First-principles data

C$_{3}$H$_{9}$ISn (space group P2$_{1}$/m, no. 11), at p = 4.5 GPa
functional: rVV10
average volume per atom: 10.3 Å^3/atom

RbIBr$_{2}$ (rubidium dibromoiodate) (space group R$\bar{3}$m, no. 166), uniaxially strained by +1.2% along [0001]
functional: DFT (PBEsol)
average volume per atom: 53.1 Å^3/atom

Hf$_{2}$WCr$_{2}$Mo (space group C2/m, no. 12)
functional: MACE-MPA-0 (machine-learned potential)
average volume per atom: 16.6 Å^3/atom

trigonal Te (space group P3221)
functional: DFT (PBEsol)
average volume per atom: 32.1 Å^3/atom
observed: volume = 33.99 Å³/atom (diffraction)

Co$_{2}$Pd$_{2}$Ni$_{3}$ (space group Imm2, no. 44)
functional: DFT (PBEsol)
average volume per atom: 11.7 Å^3/atom

BeCuGaSe$_{3}$ (space group Cc, no. 9), (001) plane strained biaxially by -0.5%
functional: hybrid DFT (HSE06)
average volume per atom: 20.1 Å^3/atom

Zr$_{2}$Pt$_{2}$GaBi (space group I$\bar{4}$2d, no. 122), (110) plane strained biaxially by +1%
functional: DFT (PBEsol)
average volume per atom: 21.2 Å^3/atom

Ba3FeSn2O9 (space group P-3m1), at 2.5 GPa
functional: DFT (r2SCAN)
average volume per atom: 13.3 Å^3/atom